First-principles data

Q: What does r2SCAN+rVV10 give for BaLu2Te4 (Pnma, orthorhombic)?
A: The volume is 34.1 Å³ per atom.
Experimentally, BaLu2Te4 (Pnma) has a volume of 33.78 Å³/atom (293 K, diffraction).

Task: estimate the HSE result for Pb4SnS5 (I4/mmm, tetragonal) (remark: without spin-orbit coupling).
Answer: calculated band gap 0.38 eV
In experiments on Pb0.8Sn0.2S (alloy, Pnma), the band gap is 1.22 eV (295 K, diffuse reflectance).

Q: What does r²SCAN give for Ti3Al2 (R-3m)?
A: The magnetic moment is 0.30 μB per atom.

Task: estimate the r²SCAN result for TmAuSn (F-43m).
Answer: volume 24.2 Å³ per atom
Experiment gives it a volume of 23.86 Å³/atom (diffraction).

Task: estimate the r2SCAN+U result for La3Cu28ScO48 (R3).
Answer: largest atomic moment 0.85 μB and magnetisation 0.00 T

Q: What does r²SCAN give for Y2Cu3 (Cmcm, orthorhombic)?
A: The volume is 19.6 Å³ per atom.

Task: estimate the r²SCAN result for Pt5Se8 (F-43m, cubic).
Answer: density 9.25 g/cm³, energy above competing phases 54 meV/atom, cohesive energy 4.12 eV/atom and states at Fermi level 0.10 per eV per atom

Task: estimate the revTPSS result for Fe5SiB2 (I4/mcm).
Answer: volume 9.4 Å³ per atom

Q: What does r²SCAN give for Sm2CuS (Cmcm, orthorhombic)?
A: The density is 7.15 g/cm³, the energy above competing phases is 7 meV/atom and the states at Fermi level is 0.52 per eV per atom.

Q: What does r2SCAN+rVV10 give for Cd4TeS3 (R3m)?
A: The density is 5.14 g/cm³, the energy above competing phases is 39 meV/atom and the cohesive energy is 2.81 eV/atom.

Q: What does r²SCAN give for Sr4SnO6 (R-3c)?
A: The volume is 15.5 Å³ per atom.

Q: What does r²SCAN give for Fe2Co2Al (103) (I4/mmm, tetragonal)?
A: The work function is 4.34 eV.

Task: estimate the r²SCAN result for Ti2GeC MAX phase (P63/mmc).
Answer: energy of the cheapest swap of two unlike atoms 4.62 eV

Q: What does r2SCAN+rVV10 give for the (01-12) surface of NaOCN (R3m)?
A: The surface energy is 0.28 J/m².

Task: estimate the HSE result for orthorhombic perovskite YGaO3.
Answer: calculated least direct gap 5.75 eV and calculated band gap with spin-orbit coupling 5.75 eV

Task: estimate the r²SCAN result for the (101) surface of Ba4Ag3In (Pm).
Answer: surface energy 0.43 J/m²

Q: What does the study of a defect (r2SCAN+rVV10, against HSE06's band edges, with one trapped carrier's self-interaction removed) give for an As substitutional on Te in ordered Cd0.2Zn0.8Te (P3m1, trigonal)?
A: The defect's formation energy in mid-gap, under the growth that favours it is 0.05 eV.

Task: estimate the G0W0@r2SCAN result for Y2I3 (C2/m, monoclinic).
Answer: calculated band gap by G0W0 1.06 eV

Q: What does r²SCAN give for SrMo5O8 (P21/c)?
A: The magnetic moment is 0.00 μB per atom.

Task: estimate the r2SCAN+U result for beta-Ni2P2O7.
Answer: formation energy -2.09 eV per atom

Q: What does r²SCAN give for Mg6AgGa3 (P-1, triclinic) (spin-paired calculation)?
A: The formation energy is -0.13 eV per atom.

Task: estimate the r2SCAN+rVV10 result for NdGaTe2 (011) (P21/m, monoclinic) (remark: 4f levels left out).
Answer: ionization energy 4.78 eV

Q: What does HSE give for V3W2O12 (Pbcn)?
A: The calculated least direct gap is 0.17 eV.

Task: estimate the r2SCAN+rVV10 result for CrZr3Se8 (R-3m).
Answer: volume 24.9 Å³ per atom

Task: estimate the r²SCAN result for TaP (I41md).
Answer: volume 15.7 Å³ per atom

Task: estimate the HSE result for Ca2Hf7O16 (R-3).
Answer: calculated band gap 5.99 eV

Task: estimate the r2SCAN+rVV10 result for hexagonal WC.
Answer: volume 10.4 Å³ per atom
Experiment gives it a volume of 10.32 Å³/atom (diffraction).

Q: What does B3LYP give for Ca7Zn24PtO32 (P1, triclinic)?
A: The calculated band gap is 2.61 eV.

Q: What does r²SCAN give for LiSrBS3 (Pnma, orthorhombic)?
A: The electrons' distance to the next band at their edge is 0.50 eV, the holes' least distance to the next band, among the states near their edge is 0.00 eV, the hole mass in the lightest direction is 0.68 mₑ, the hole mass in the heaviest direction is 6.62 mₑ, the distance from the holes' edge to the other spin's is 0.00 eV and the holes' distance to the next band at their edge is 0.05 eV.

Task: estimate the r²SCAN result for In5S7 (C2/m, monoclinic).
Answer: magnetic moment 0.00 μB per atom

Task: estimate the r2SCAN+rVV10 result for C40 VSi2 (P6422).
Answer: shear modulus 165 GPa and Young's modulus 384 GPa
Experiment gives it a shear modulus of 142 GPa and a Young's modulus of 331 GPa.

Task: estimate the HSE result for NaF (F-43m, cubic).
Answer: calculated least direct gap 7.66 eV
In experiments on NaF (Fm-3m), the band gap is 11.5 eV.